formula & symmetry & system & method & V/N [A^3/atom] & experiment \\
\hline
Cr7Ge & Pm-3 & - & HSE06 hybrid DFT & 11.4 & - \\
rhombohedral ordered GaP$_{0.2}$As$_{0.2}$Sb$_{0.6}$ & R3m & +0.8% (10$\bar{1}$0) biaxial strain & PET-OMAD-S (machine-learned potential) & 25.8 & - \\
monoclinic Mg$_{2}$Cd$_{2}$Hg$_{2}$TeS$_{5}$ & C2 & - & r2SCAN meta-GGA & 26.2 & - \\
skippenite (Bi$_{2}$Se$_{2}$Te) & - & - & r²SCAN+rVV10 & 30.9 & volume 29.43 Å³/atom (diffraction) \\
tetragonal Sr$_{4}$ZnIn & P4/mmm & uniaxial strain ε = +2.4% along [001] & r2SCAN meta-GGA & 39.5 & - \\
cubic FrCdI$_{3}$ & Pm$\bar{3}$m & - & HSE06 hybrid DFT & 43.3 & - \\
monoclinic W$_{2}$GaC & Cm & - & SG4 & 13.0 & - \\
α-N & Pa$\bar{3}$ & - & HSE06+D3 & 21.3 & - \\
NaZnP & P-6m2 & - & MACE-MPA-0+D3(BJ) (machine-learned potential) & 19.9 & - \\
tetragonal MoRh$_{2}$Cu & I4/mmm & - & GGA-PBEsol & 13.4 & - \\
hexagonal YAgSn & P$\bar{6}$m2 & - & PET-OMAD-S (machine-learned potential) & 22.9 & - \\
hexagonal TiAs & P6$_{3}$/mmc & at a pressure of 2.5 GPa & DFT-LDA & 16.1 & - \\
hexagonal ZrPt$_{6}$Si$_{4}$ & P$\bar{6}$m2 & - & r²SCAN+rVV10 & 15.1 & - \\
trigonal Hf$_{3}$SSe$_{2}$Te$_{3}$ & P3m1 & -3% (0001) biaxial strain & rVV10 & 26.7 & - \\
tetragonal TaVSn$_{2}$ & I4mm & at a pressure of 2 GPa & r2SCAN meta-GGA & 20.4 & - \\
tetragonal ordered Zr$_{0.5}$Ti$_{0.5}$AgCuIn & P$\bar{4}$m2 & - & vdW-DF3-opt2 & 17.1 & - \\